Within r2SCAN meta-GGA, TbTi2N [Cmmm] is found to have a ΔE$_{f}$ of -0.9 eV atom⁻¹.

Heusler Ni$_{2}$ZrIn was studied in r2SCAN meta-GGA, where its magnetic moment per atom equals 0.0 μB per atom.

Within r2SCAN meta-GGA, tetragonal FeCo$_{5}$Ga$_{2}$ [I4/mmm, tetragonal] is found to have an incompressibility of 180 GPa.

The (001) surface of Pd5P [C2/m] was studied in r2SCAN meta-GGA, where its workfunction equals 4.7 eV.

A (110)-oriented surface of tetragonal Sc$_{2}$TiN$_{3}$ [I4/mmm, tetragonal] was studied in r2SCAN meta-GGA, where its surface energy equals 1.3 J/m^2.

A (010)-oriented surface of monoclinic KSbS$_{2}$ [C2/c, monoclinic] was studied in r2SCAN+rVV10, where its surface energy equals 0.3 J/m^2.

A (10$\bar{1}$3)-oriented surface of hexagonal Cs$_{3}$NbCl$_{8}$ [P6$_{3}$mc, hexagonal] was studied in r2SCAN+rVV10 (remark: perhaps lowered by a distortion), where its surface energy equals 0.2 J/m^2.

orthorhombic La$_{3}$SiTe$_{2}$ [Fddd, orthorhombic] was studied in r2SCAN+rVV10, where its V/N equals 33 Å^3/atom.

Within r2SCAN meta-GGA, orthorhombic Sr$_{2}$La$_{2}$O$_{5}$ [Cmcm, orthorhombic] is found to have a ΔE$_{f}$ of -3.3 eV atom⁻¹.

orthorhombic LiNiSn [Pnma, orthorhombic] was studied in r2SCAN meta-GGA, where its V/N equals 17 Å^3/atom.

orthorhombic BaSrAl$_{4}$O$_{8}$ [Imm2, orthorhombic] was studied in diffusion Monte Carlo on cohesion (with LDA's fixed nodes), where its atomisation energy per atom calculated with diffusion QMC equals 6.23 eV atom⁻¹.

Cd5OS4 [P21] (start: HSE06) was studied in GW (G0W0@HSE06), where its computed band gap E$_{g}$ equals 2.4 eV.

Nb3Tc2 [P4/mmm] was studied in r2SCAN+rVV10, where its ΔE$_{f}$ equals -0.3 eV atom⁻¹.

Within r2SCAN meta-GGA, hexagonal Li$_{2}$Pt [P6/mmm, hexagonal] is found to have a magnetic moment per atom of 0.0 μB per atom.

Within Boltzmann equation in PBEsol, cubic Nb$_{3}$Ni$_{3}$C [Fd$\bar{3}$m, cubic] (temperature: 300) (remark: without scattering by electrons; metallic, and in good metals electrons carry most of the heat; the lattice part leaves out scattering by electrons, so may be too high) is found to have a directionally averaged lattice thermal conductivity κ$_{l}$ at 300 K from the phonon BTE with PBEsol force constants of 3.63 W/mK, a lowest directional κ$_{L}$ at 300 K from the PBEsol phonon Boltzmann transport equation of 3.63 W/mK and a PBEsol-BTE phonon thermal conductivity anisotropy factor (maximum/minimum) at T = 300 K of 1.00.

triclinic C2H6PONSCl2 [P-1] was studied in HSE06 hybrid DFT, where its computed band gap E$_{g}$ equals 5.2 eV.

Within r2SCAN meta-GGA, hexagonal ScMoSi [P$\bar{6}$2m, hexagonal] is found to have a V/N of 17 Å^3/atom.

Within r2SCAN meta-GGA, a (110)-oriented surface of rutile-type iridium(IV) oxide is found to have a workfunction of 6.0 eV.

Within r2SCAN meta-GGA, the (001) surface of TaNiPt2 [I4/mmm] (no spin) is found to have a surface energy of 2.6 J/m^2.

CrP4 [C2/c] was studied in r2SCAN meta-GGA, where its V/N equals 16 Å^3/atom.

Within RPBE, monoclinic LaMoO$_{4}$ [C2/c, monoclinic] (compare: mixture) is found to have a RPBE equilibrium volume of 14.99 Å^3/atom, a RPBE enthalpy of formation ΔH$_{f}$ at 0 K of -2.493 eV atom⁻¹ and a maximum atomic moment m$_{max}$ at the RPBE level of 0.41 μ_B.

Within r2SCAN meta-GGA, monoclinic CaY$_{2}$BeO$_{5}$ [P2$_{1}$/c, monoclinic] is found to have a magnetic moment per atom of 0.0 μB per atom.

Within DD-RSH-CAM with spin-orbit coupling, rhombohedral Ba$_{3}$Sr$_{2}$Cl$_{10}$ [R$\bar{3}$m, rhombohedral] is found to have a computed band gap E$_{g}$ of 8.6 eV.

wurtzite GaAs [P63mc] was studied in r2SCAN meta-GGA, where its V/N equals 23 Å^3/atom. Experimentally, GaAs (F-43m) has a volume of 22.59 Å³/atom (diffraction).